Computed values

- SrMgSn2Se4 (Cmmm), -1.5% biaxial strain in the (100) plane: DFT-r2SCAN strain energy 4.220 meV/atom, average in-plane stress (tensile positive) -1.683 GPa
- Sn₂Hg₃Se₂Te₃ (C2/m): DFT-PBEsol average volume per atom 26.7 Å^3/atom
- C₆H₁₂Se₂ (P1̄): HSE06+D3 (remark: doubtful) orientationally averaged effective hole mass (harmonic average) 4.538 m_0
- Pd₃CuO (Pm3̄m): WC Poisson's ratio (Voigt–Reuss–Hill average) 0.434, longitudinal wave speed cL in a polycrystal 4.532 km s⁻¹, transverse sound velocity vt of the polycrystalline aggregate 1.551 km s⁻¹, Debye temperature from elastic constants 219.9 K
- CoNi2 (C2/m): MEAM (force field) frequency of the lowest Γ-point optical mode (negative values denote imaginary frequencies) 191.7 1/cm
- monoclinic Pt₃Si, -2% biaxial strain in the (100) plane: DFT-r2SCAN lattice parameter a 7.737 angstrom, unit-cell edge length b 7.703 angstrom, c-axis length 5.281 angstrom, calculated density 17.37 g cm⁻³, mean nearest-neighbour distance 2.371 angstrom, smallest first-neighbour distance of silicon 2.325 angstrom; vs observed: Pt3Si (C2/m): a = 7.724, b = 7.767, c = 5.39 Å (on the paper's own axes); unstrained Pt3Si (α, low-temperature, GePt3 type, C2/m): density 17.56 g/cm³
- InCu2SnBi (C2/m): DFT-r2SCAN calculated density 8.640 g cm⁻³, mean nearest-neighbour distance 2.662 angstrom, lattice parameter a 13.59 angstrom, unit-cell edge length b 4.301 angstrom, c-axis length 9.686 angstrom, cell angle beta (conventional cell) 129.3 °
- VSe (P6₃/mmc), -2% biaxial strain in the (0001) plane: DFT-PBEsol (remark: not the ground state) electronic DOS in a window of about ±0.2 eV centered on the Fermi energy 1.155 states/eV per atom, average band velocity magnitude at EF 2.247 10⁵ m/s, spin polarisation near the Fermi level 42.13 %, largest local spin magnetic moment μ_spin 1.696 μ_B, strain energy 3.151 meV/atom, average in-plane stress (tensile positive) -1.368 GPa
- Mo₄Se₃ (R3̄m): DFT-r2SCAN electronic DOS in a window of about ±0.2 eV centered on the Fermi energy 0.497 states/eV per atom
- PbSb2O6-type NiSb₂O₆, at 3 GPa: DFT-PBEsol average volume per atom 11.1 Å^3/atom
- NiZn₂Cu₄ (R3m): SevenNet-0 (machine-learned potential) elastic tensor component C44 28.15 GPa, Poisson's ratio (Voigt–Reuss–Hill average) 0.386, longitudinal wave speed cL in a polycrystal 4.530 km s⁻¹, transverse sound velocity vt of the polycrystalline aggregate 1.952 km s⁻¹, Debye temperature from elastic constants 284.7 K
- Tl₄MoS₄ (P4̄3m): DFT-PBEsol (remark: doubtful) net magnetic moment μ 0.03 μB/atom
- ordered Mg₀.₂Hg₀.₈S (P6₃mc): DFT-HSE06 theoretical lowest direct band-gap energy E_dir 0.881 eV, energy relative to the P3m1 ordering with 20% unlike pairs 0.136 meV/atom
- LuInH₄F₂ (I4/mmm): DFT-r2SCAN ΔHf -1.22 eV per atom
- BaSrRhGe (R3m): DFT-PBEsol electronic DOS in a window of about ±0.2 eV centered on the Fermi energy 1.099 states/eV per atom
- Zr4C2PO (R-3m): SevenNet-l3i5 (machine-learned potential) isotropic shear modulus μ (Hill approximation) 71.78 GPa, E_Hill 191.8 GPa, elastic tensor component C11 312.9 GPa, elastic tensor component C12 158.9 GPa, elastic tensor component C13 144.1 GPa, elastic tensor component C33 248.9 GPa